First-principles data

According to HSE06, tetragonal RbSrClI2 (P4/mmm) (at 4 GPa) has a calculated Eg (direct) of 5.017 eV.

According to GW (G0W0 from PBEsol), orthorhombic Ca3CdO4 (Cmmm) has a calculated Eg (direct) of 4.469 eV.

At the HSE06@PBE level, tetragonal Sr2SbTaO6 (I4/m) shows a calculated Eg (direct) of 2.979 eV.

At the GW (G0W0 from PBE) level, cubic CaTiO3 (Pm-3m) (on the lattice of SrTiO3) shows a calculated Eg (direct) of 3.656 eV. In experiments on unstrained CaTiO3 (orthorhombic perovskite, Pnma), the smallest direct gap is 3.5 eV (Gamma-Gamma, approximate).

According to LDA, a sheet of MoWS2Te2 has a calculated Eg (direct) of 1.428 eV.

At the PBE level, cubic NaTl3Li4S4 (P-43m) shows a calculated Eg (direct) of 1.467 eV.

According to HSE06, cubic GeSi7 (P-43m) has a calculated Eg (direct) of 1.132 eV.

According to SCAN, Ru4Ge3Si (R3) (-0.75% biaxial strain in the (0001) plane) has a calculated Eg (direct) of 0.317 eV.

At the revPBE level, monoclinic In3BN4 (Pm) shows a calculated Eg (direct) of 0.247 eV.

At the GLLB-SC level, tetragonal PbSrTi2O6 (P4mm) (+3% uniaxial strain along [110]) shows a calculated Eg (direct) of 4.130 eV.

According to LDA, h-BN (P63/mmc) (-1.5% biaxial strain in the (0001) plane) has a calculated Eg (direct) of 3.491 eV. Experimentally, BN (hexagonal (h-BN), P63/mmc) has a smallest direct gap of 6.4 eV (film, 300 K, photocurrent spectroscopy).

At the PBEsol level, trigonal CdHgZn2Se4 (P3m1) (+2% biaxial strain in the (0001) plane) (remark: doubtful: the gap is so narrow that the bands may be crossed or inverted) shows a calculated Eg (direct) of 0.116 eV.

According to HSE06@PBE, monoclinic GeC5Si2 (Cm) (-1% uniaxial strain along [100]) has a calculated Eg (direct) of 2.730 eV.

According to WC, hexagonal In2GaAlS6 (P-6m2) (at 3 GPa) has a calculated Eg (direct) of 0.349 eV.

At the GLLB-SC level, hexagonal MgZnSe2 (P63mc) (at 4 GPa) shows a calculated Eg (direct) of 3.353 eV.

According to HSE06@PBE, monoclinic GeSi3O8 (C2/m) (+0.5% biaxial strain in the (100) plane) has a calculated Eg (direct) of 5.434 eV.

According to LDA, Al2PSb (P3m1) has a calculated Eg (direct) of 0.183 eV.

According to r2SCAN, AlF3 (Pm-3m) has a calculated Eg (direct) of 9.539 eV. As measured, AlF3 (R-3c) has a band gap of 11.0 eV (approximate value).

At the LDA level, cubic MgZnGa4O8 (F-43m) (+2.4% biaxial strain in the (110) plane) shows a calculated Eg (direct) of 2.327 eV. In experiments on unstrained Zn0.5Mg0.5Ga2O4 (alloy, spinel, Fd-3m), the optical gap is 4.75 eV (single crystal, pseudo-direct, optical absorption).

According to PBE, rhombohedral CePbGa2O6 (R32) has a calculated Eg (direct) of 0.497 eV.

According to GW (G0W0 from PBE), tetragonal Na2Ba2H3F3 (P-4m2) has a calculated Eg (direct) of 5.743 eV.

According to PBEsol, HfZrSi2O8 (Cmm2) has a calculated Eg (direct) of 2.760 eV.

At the WC level, orthorhombic CaAl2HfO6 (Imm2) (at 4 GPa) shows a calculated Eg (direct) of 4.101 eV.

According to PBEsol, tetragonal LaYGa2O6 (P4/mmm) has a calculated Eg (direct) of 3.067 eV.

At the vdW-DF-cx level, tetragonal Sr2HfSnO6 (P4/mmm) shows a calculated Eg (direct) of 2.572 eV.

According to GW (G0W0 from PBE), rock salt NaI has a calculated Eg (direct) of 5.554 eV. When it is measured, the band gap is 5.9 eV (300 K, Tl-activated scintillator).

According to GFN1-xTB (tight binding), rhombohedral MoW3S8 (R3m) (-2.25% biaxial strain in the (0001) plane) has a calculated Eg (direct) of 1.901 eV. Measurements on Mo0.25W0.75S2 (alloy, P63/mmc) find an optical gap of 1.9 eV (1 layer, reflectance contrast at room temperature).

At the HSE06@PBE level, trigonal S (P3121) (+2.25% biaxial strain in the (0001) plane, other dimensions held) shows a calculated Eg (direct) of 3.232 eV.

At the HSE06 level, tetragonal In2BAlN4 (I-4) (+2% biaxial strain in the (001) plane, other dimensions held) shows a calculated Eg (direct) of 2.359 eV.

At the HSEsol level, CdZnGeO4 (Pmma) shows a calculated Eg (direct) of 2.171 eV.

At the LDA level, orthorhombic Zr3N2O3 (Cmc21) (-2% biaxial strain in the (100) plane) shows a calculated Eg (direct) of 2.596 eV.

According to PBEsol, tetragonal Al2AsSb (P-4m2) has a calculated Eg (direct) of 0.654 eV.